Computed values

formula  symmetry  system  method  remark  calculated E_gap [eV]  experiment
AsMg₂P₃Si₂  C2  -  HSE  -  2.0  -
AcKSe₂  R-3m  under biaxial strain of -3% in the (0001) plane, other dimensions fixed  GGA-PBEsol  -  2.2  -
Al₄In₃P₇  R3m  under uniaxial strain of +1.2% in the [1-100] direction  HSE  -  2.0  -
Be₃Hg₂S₆Zn  P3m1  -  GGA-PBEsol  -  0.4  -
SSe₃Zn₄  I-42m  under uniaxial strain of +2% in the [001] direction  HSE  -  2.6  -
lanthanum scandate  P2₁/m  -  HSE  -  5.3  LaScO3 (Pnma): band gap 6.0 eV (onset of optical conductivity)
HfPt₅  Cmmm  -  r²SCAN  -  0.0  -
nickel diselenide  P-3m1  -2.4% equibiaxial strain in (0001)  PBEsol+DMFT  -  0.0  -
BiRb₂Te₄Y  P2/m  -  HSE  -  2.2  -
Pd4Cu2InSn  Cmmm  -  mBEEF  -  0.0  -
GaHf₄Si  I422  -  TPSS  -  0.0  -
Al₅GaN₆  P3m1  under uniaxial strain of -3% in the [0001] direction, other dimensions fixed  TASK  -  4.2  -
LiScPb2O6  R3  +0.8% uniaxial strain along [11-20]  DD-RSH-CAM+SOC  -  2.8  -
Zr4AgIn  P2/m  -  HISS  -  0.0  -
FeGaMn₂  F-43m  -3% equibiaxial strain in (001)  HSE  -  0.0  -
zinc nitride fluoride  I4₁/amd  -  M05  -  2.6  Zn2NF (phase not stated): band gap 2.8 eV
CsF₃Ta  Pm-3m  in the unit cell of CsVF₃  PBEsol+SOC  doubtful: a missing or small moment may come from starting with too little spin, or none  0.0  -
KFeF6  R-3m  -  GW (G0W0@r²SCAN)  -  5.5  -
C₂SiTi₂V  P-6m2  -  HSE  -  0.0  -
AlCoLiNb  F-43m  -  HSE  -  1.0  -
wurtzite boron phosphide  -  -  r²SCAN  -  1.2  BP (zinc blende, F-43m): band gap 2.0 eV
CuI₂Rb₃  Immm  +0.5% equibiaxial strain in (001)  HSE  -  2.7  -
GePd₂SiTi₂  R3m  under biaxial strain of +2.4% in the (0001) plane, other dimensions fixed  HSEsol  -  0.9  -
AlInPSb  R3m  -  r²SCAN  doubtful: the gap is so narrow that the bands may be crossed or inverted  0.1  -